* Pb2(VO)3(SeO3)5 in Pnma: revPBE+D3 (remark: D3 may have made this false) formation energy from the elements -1.3 eV atom⁻¹
* spherocobaltite (CoCO₃): r2SCAN+D3 (remark: D3 may have made this false) formation energy from the elements -1.4 eV atom⁻¹; vs measured: formation enthalpy -713 kJ/mol (298 K)
* triphylite (LiFePO₄): revPBE+D3 (remark: D3 may have made this false) formation energy from the elements -2.0 eV atom⁻¹; vs measured: formation enthalpy -1616 kJ/mol, or -2.393 eV/atom (triphylite, 298 K)
* Zn₂P₂S₆ in C2/m: B3LYP (remark: it relaxed far from the starting structure) formation energy from the elements -0.5 eV atom⁻¹
* AgVO₂(IO₃)₂ in Pccn: r2SCAN+rVV10, corrected for spin-orbit coupling formation energy from the elements -1.0 eV atom⁻¹
* BaFeSi4O10 in P4/ncc: optB88-vdW formation energy from the elements -2.8 eV atom⁻¹
* B1 CdO: r2SCANh formation energy from the elements -1.2 eV atom⁻¹; vs measured: formation enthalpy -258.4 kJ/mol (298 K, Kubaschewski thermochemical tables)
* LiNO3 in R-3c: PBE+D3 formation energy from the elements -1.0 eV atom⁻¹; vs measured: formation enthalpy -482.9 kJ/mol (298.15 K, National Bureau of Standards evaluation of thermochemical measurements)